Computed values

Formula  Symmetry  Case  experimental value  Functional  Remark  Result
Ag2WBr6  R-3, no. 148  ε_biax = +0.75% in the (0001) plane  -  rev-vdW-DF2  -  reflectance at 589 nm 13.81 %; refractive index at 589 nm 2.032; extinction coefficient at 589 nm 0.488; refractive index at 193 nm 2.212; extinction coefficient at 193 nm 1.251
D019 Ti3Al  -  ε_biax = -0.5% in the (11-20) plane  unstrained Ti3Al (P63/mmc): volume 16.72 Å³/atom (300 K, diffraction)  r²SCAN  -  volume 16 Å³ per atom
Ag4BaAs2  R-3m, no. 166  -  -  HSE06  -  computed band gap 0.0 eV
Ta3Co2Mo4  P-3m1, no. 164  using the Ta3W2Mo4 cell parameters  -  r²SCAN  -  density of states within about 0.2 eV of the Fermi level 0.820 states/eV per atom; spin polarisation near the Fermi level 29.79 %; largest spin moment on one atom 1.916 μB
MnRh  Pm-3m, no. 221  ferromagnetic alignment  MnRh (tetragonal CuAu (L1_0) type, P4/mmm): ordered moment 2.3 μB (for Mn, 77 K, neutron diffraction)  HSE06  -  density of states within about 0.4 eV of the Fermi level 0.682 states/eV per atom; spin polarisation near the Fermi level 46.64 %; largest spin moment on one atom 4.017 μB
CaLa2SiO6  R-3, no. 148  -  -  r²SCAN  -  hole mass (harmonic mean over directions) 1.495 m_e; shear modulus (Hill average) 62.69 GPa; Young's modulus (Hill average) 166.1 GPa; elastic constant C11 259.7 GPa; elastic constant C12 108.0 GPa
C3H5N9  P-1  -  -  rVV10  doubtful  hole mass (harmonic mean over directions) 5.435 m_e
Pb4GeS2Se3  R-3m  -  -  r²SCAN+SOC  -  volume 27 Å³ per atom